DFT results

formula & symmetry & system & functional & remark & result & experiment \\
\hline
C6H8Cl2N2Ni & P2/c & at 4.5 GPa & r2SCAN+rVV10 & - & longest Cl–neighbour distance in the first coordination sphere 2.168 Å; dilatation ΔV/V -14.57 % & - \\
monoclinic Pd$_{2}$PtB$_{2}$ & #5 & - & HSE06 & - & heat of formation -0.3 eV atom⁻¹ & - \\
tetragonal Cu$_{4}$Si & #87 & +1% uniaxial strain along [110] & LDA & - & mean density of states in a window of roughly ±0.2 eV centred on E$_{F}$ 0.255 states/eV per atom & - \\
monoclinic Na$_{4}$MgSi$_{2}$Se$_{6}$ & #5 & -1% uniaxial strain along [100] & HSE06 & - & theoretical minimum direct energy gap 3.808 eV; E$_{strained}$ − E$_{unstrained}$ 0.539 meV per atom; uniaxial tensile stress (negative in compression) -0.592 GPa & unstrained Na4MgSi2Se6 (monoclinic, C2): band gap = 2.85 eV \\
tetragonal Sr$_{2}$Cu$_{2}$CoO$_{2}$Se$_{2}$ & #139 & - & PBEsol+DMFT & - & maximum long-time d-shell magnetic moment in the paramagnetic phase 2.831 μB; maximum short-time (τ = 0) d-shell moment 2.874 μB & - \\
trigonal Ga$_{6}$SeTe$_{8}$ & #156 & - & r2SCAN+rVV10 & - & V/N 26 Å³/atom & - \\
monoclinic NaLiInGaS$_{4}$ & #5 & - & HSE06 & doubtful: it includes the strain energy of another functional's geometry & energy relative to the I-4 ordering 42.35 meV per atom & - \\
tetragonal La$_{2}$Ni$_{4}$GaAl$_{3}$ & #115 & - & mBEEF & - & heat of formation -0.6 eV atom⁻¹ & - \\
tetragonal ordered Sn$_{0.125}$Ge$_{0.125}$Si$_{0.75}$ & #82 & +2.4% biaxial strain in the (100) plane & HSE06 & - & theoretical minimum direct energy gap 1.074 eV; direction-averaged hole mass m$_{h}$ (harmonic mean) 0.179 mₑ; E$_{strained}$ − E$_{unstrained}$ 12.03 meV per atom; average in-plane stress (σ$_{xx}$ + σ$_{yy}$)/2 (tensile > 0) 3.576 GPa & - \\
Hf2Mn & I4/mmm & on the lattice of Ta2Mn & PBEsol & - & C$_{13}$ 149.5 GPa; C$_{33}$ 315.4 GPa; C$_{44}$ 46.57 GPa; Voigt-Reuss-Hill Poisson ratio ν$_{VRH}$ 0.363; speed of sound (longitudinal, polycrystalline) 4.408 km/s; speed of sound (shear waves, polycrystal) 2.046 km/s & - \\
cubic MoRuCo$_{4}$ & #216 & - & PET-OMat-S (machine-learned potential) & - & frequency of the lowest Γ-point optical mode (negative values denote imaginary frequencies) 75.55 cm^-1 & - \\
monoclinic HfGeSi$_{4}$N$_{8}$ & #6 & - & WC & - & direction-averaged hole mass m$_{h}$ (harmonic mean) 1.190 mₑ & - \\
BaHTeI & P63mc & - & LDA & doubtful: it relaxed to a cell whose proportions differ from the given one's by over 8% & frequency of the lowest Γ-point optical mode (negative values denote imaginary frequencies) 35.00 cm^-1 & - \\
VPd6In & P4/mmm & at 10 GPa & HSE06 & - & theoretical E$_{gap}$ 0.0 eV & - \\
hexagonal ScCo$_{5}$ & #191 & - & PBEsol & - & mean density of states in a window of roughly ±0.2 eV centred on E$_{F}$ 1.505 states/eV per atom; degree of spin polarisation around E$_{F}$ -73.70 %; largest local magnetic moment (spin contribution) 1.478 μB & - \\
orthorhombic lead(II) carbonate (PbCO$_{3}$) & #59 & - & PBEsol & - & V/N 12 Å³/atom & PbCO3 (Pnma): volume = 13.54 Å³/atom (diffraction) \\